Hf2Sn2S5Se3 (space group Pm) by SCAN (remark: doubtful: it includes the strain energy of another functional's geometry) => enthalpy of formation -0.99 eV atom⁻¹
PbSeS (space group P2/m) by r2SCANh => calculated minimum direct energy gap 1.280 eV
Cu2Mg2Ca3P4 (space group P-3m1) by DFT-PBEsol (remark: doubtful: the gap is so narrow that the bands may be inverted) => direction-averaged hole mass m_h (harmonic mean) 0.199 m₀
Ga4CuRu3 (space group R-3m) by DFT (r2SCAN) => density ρ 9.992 g/cm³, mean nearest-neighbour (NN) spacing 2.552 Å, lattice parameter along the a axis 4.240 Å, cell length c 20.68 Å, Cu-site bond length averaged over the 14 nearest neighbours 2.751 Å
Sr3NiO (space group Pm-3m) by LDA+U => cell volume per atom 23.9 Å³ per atom
TiPt3Ag2 (space group Cmmm) by hybrid DFT (HSE06) => N(E) within ~0.2 eV of E_F 0.300 states/eV per atom, G_VRH 60.54 GPa, Hill-averaged Young's modulus 161.9 GPa, ν_VRH 0.337, polycrystalline longitudinal sound velocity 4.068 km s⁻¹, transverse wave speed c_T in a polycrystalline solid 2.017 km s⁻¹
monoclinic lanthanum niobate, shear strain of +1.5% between the [100] and [010] directions by hybrid DFT (HSE06) => calculated band gap 5.47 eV; vs expt.: unstrained LaNbO4 (monoclinic fergusonite, C2/c): band gap 4.35 eV (powder, UV-vis diffuse reflectance)
Ni2CoO4 spinel (space group Fd-3m) by DFT (r2SCAN) => enthalpy of formation -1.17 eV atom⁻¹
alpha-boron (space group R-3m), (11-20)-plane biaxial strain: +0.8% by optB88-vdW => direction-averaged hole mass m_h (harmonic mean) 0.303 m₀; vs expt.: unstrained B (β-rhombohedral, R-3m): hole mass 1.8 m_e
In5Cu (space group P4/mmm) by DFT (LDA) (remark: doubtful) => N(E) within ~0.2 eV of E_F 0.431 states/eV per atom
C5H8F4N2O (space group C2/c), (001)-plane biaxial strain: +0.75% by DD-r2SCANH => calculated band gap 9.44 eV
Rb2PbCl4 (space group C2/m) by hybrid DFT (HSE06) => calculated minimum direct energy gap 4.476 eV